Calculations on SnSiO4 (P312) with CHGNet 0.3.0 (machine-learned potential) yield a V/N of 19.9 Å³ per atom.
With PET-MAD-S 1.6 (machine-learned potential), we obtain for Fr2TeCl6 (Fm-3m) (+2.4% equibiaxial strain in (110)) a V/N of 32.6 Å³ per atom.
Calculations on PbSn4Se5 (C2/m) with SevenNet-l3i5 (machine-learned potential) yield a V/N of 28.3 Å³ per atom.
Calculations on Ti2WGe2 (P4/mbm) with r2SCAN+SOC yield a V/N of 15.5 Å³ per atom.
With PET-OMat-S (machine-learned potential), we obtain for TaNiGa (P-62m) (-1% equibiaxial strain in (0001)) a V/N of 14.3 Å³ per atom.
With DFT-LDA, we obtain for tetragonal TiRh ([001] axis strained uniaxially by +3%) a V/N of 14.2 Å³ per atom. When unstrained TiRh (P4/mmm) is measured, the volume is 14.60 Å³/atom (diffraction).
With DFT (PBEsol), we obtain for Hg2SiS4 (I-42m) a V/N of 24.1 Å³ per atom.
With TPSS, we obtain for magnesium oxide (MgO) (Pm-3m) (under an applied pressure of 8 GPa) a V/N of 8.8 Å³ per atom. As measured, MgO (Fm-3m) at ambient pressure has a volume of 9.35 Å³/atom (300 K, diffraction).
With AM05, we obtain for Rb2CdTiO4 (I-4) a V/N of 18.8 Å³ per atom.
Calculations on CuAgCrO4 (I-4) with PET-MAD-S 1.6 (machine-learned potential) yield a V/N of 14.9 Å³ per atom.
Calculations on Ca2PbCl6 (P-31m) (P-31m-type order, 67% pairs of dissimilar atoms) with HSE06+D3 yield a V/N of 29.8 Å³ per atom.
Calculations on Rh2BiAsS2 (P2_1) with PET-OMat-S (machine-learned potential) yield a V/N of 18.4 Å³ per atom.
Calculations on Co2IrNi3Ga2 (P-4m2) (+0.75% equibiaxial strain in (001)) with DFT (r2SCAN) yield a V/N of 11.9 Å³ per atom.
Calculations on MoCr2Ge (Ama2) (-3% equibiaxial strain in (010)) with DFT (PBEsol) yield a V/N of 12.3 Å³ per atom.
With BEEF-vdW, we obtain for Ba2IrHgN (P4/mmm) a V/N of 26.9 Å³ per atom.
Calculations on MgMn2SnO6 (R3) with DFT (r2SCAN) yield a V/N of 10.7 Å³ per atom.